compound	space group	functional	average volume per atom [A^3/atom]	expt.
Sc2PtSn	No. 123	PBEsol	20	-
MgPb2S2Se	No. 164	r²SCAN+rVV10	24	-
Sr6MgAg	I4/mmm	PBEsol	42	-
ScTi2Ga4	No. 139	r2SCAN	17	-
Ca2Li8AsP3	No. 6	PET-OMat-S (machine-learned potential)	17	-
MgZn5STe4Se	Pm	r2SCAN	27	-
LaIr2PdAl4	No. 166	PET-OMAD-S (machine-learned potential)	17	-
Y3Au2Al	No. 123	PBEsol	23	-
Pb2SnSTeSe	No. 63	r2SCAN	30	-
NaCdAs	No. 216	PBEsol	23	NaCdAs (Pnma): volume = 22.71 Å³/atom (diffraction)
Pb4SSe3	P21/m	PET-OMAD-S (machine-learned potential)	28	-
Pd4NiPt	No. 1	PBEsol	14	-
Sr2TiSnO6	No. 225	PBEsol	13	-
TaNi2Ge3	P4/mmm	HSE06	14	-
NaHS	No. 26	LDA	20	-
Cd4Se3Te	Cm	r2SCAN	30	-
chalcopyrite CuAlTe2	-	BEEF-vdW	29	-
Ca2Nb2SnGe	No. 63	PET-MAD-S 1.6 (machine-learned potential)	24	-
AlSiS3	P-31m	r2SCAN	19	-
ZrNi3Zn2	No. 164	r2SCAN	13	-
Sr2Mg2GaSn	No. 11	HSE06	29	-
K2Na2Ag2SbBi	No. 6	LDA	28	-
VS2	No. 64	rev-vdW-DF2	17	-
Hf4Te3SeH4I4	No. 160	HSE06+D3	22	-